ZnHg2MgS4 (space group I-42m) | DFT (PBEsol) | bulk modulus: 64 GPa
CdMgY2Cs2Se6 (space group Amm2), at the lattice parameters of Cs2Y2MgZnSe6 | DFT (PBEsol) | lowest optical phonon at the zone centre (negative if imaginary): 35.24 cm⁻¹ | mean electronic relative permittivity: 5.552 | long-wavelength refractive index (mean over directions): 2.356
Co2ZrP2 (space group P-3m1) | MACE-MPA-0 (machine-learned potential) | elastic constant C44: 97.51 GPa | Poisson's ratio (Hill average): 0.289 | longitudinal speed of sound in a polycrystal: 6.266 km/s | transverse speed of sound in a polycrystal: 3.412 km/s | elastic Debye temperature: 469.0 K
TaB2 (space group Pmmn) | TM | formation energy: -0.34 eV/atom; vs lab value: TaB2 (AlB2 type, P6/mmm): formation enthalpy = -52 kcal/mol (298 K)
ordered Cd0.5Zn0.5Te (space group Pmc2_1), +3% [100]/[001] shear strain | rev-vdW-DF2 | calculated smallest direct gap: 0.722 eV
Ga5As3Sb2 (space group R3m) | MS0 | calculated band gap: 0.00 eV; vs lab value: GaAs0.6Sb0.4 (alloy, F-43m): band gap = 0.95 eV (298 K, E0 transition; flash-evaporated films and bulk samples, optical measurement)
Sn2Pb2Se2TeS (space group Cm), uniaxial strain ε = -0.8% along [010] | hybrid DFT (HSE06) (remark: without LO-TO splitting) | highest zone-center phonon frequency: 180 cm-1
GaIn2NaI4 (space group P2/m), uniaxial strain ε = +1.5% along [001] | DFT (r2SCAN) | volume: 38.8 Å³/atom
BiGa3SeTe5 (space group Cm), at the lattice parameters of BiSb3SeTe5 | HISS | calculated band gap: 0.44 eV
ε-FeSi-type NiSi, uniaxial strain ε = -1.2% along [001] | PET-MAD-S 1.6 (machine-learned potential) | volume: 11.2 Å³/atom; vs lab value: unstrained NiSi (Pnma): volume = 12.15 Å³/atom (diffraction)
LaYZnAl (space group Imm2) | HISS+SOC | volume: 25.5 Å³/atom
wadsleyite-type Zn2SiO4 | DFT (r2SCAN) | lattice constant a: 5.736 Å | lattice constant b: 11.50 Å | lattice constant c: 8.389 Å | density: 5.350 g/cm³ | mean distance to the nearest neighbour: 1.789 Å; vs lab value: a = 5.74, b = 11.507, c = 8.396 Å (diffraction, on the paper's own axes), density = 5.34 g/cm³ (beta (modified spinel))
InYS2 (space group R-3m) | SevenNet-l3i5 (machine-learned potential) | shear modulus (Hill average): 13.14 GPa | Young's modulus (Hill average): 35.12 GPa | elastic constant C11: 63.46 GPa | elastic constant C12: 20.89 GPa | elastic constant C13: 23.26 GPa | elastic constant C33: 61.43 GPa
Ba2Li2SbAs (space group P-6m2) | MS2 | calculated band gap: 0.97 eV
PtCuRu2O8 (space group Immm), -1% (100) biaxial strain | DFT (PBEsol) (remark: without LO-TO splitting) | highest zone-center phonon frequency: 752 cm-1
Sn2Au5Ag (space group I4/mmm) | SOGGA | density of states within about 0.2 eV of the Fermi level: 0.348 states/eV per atom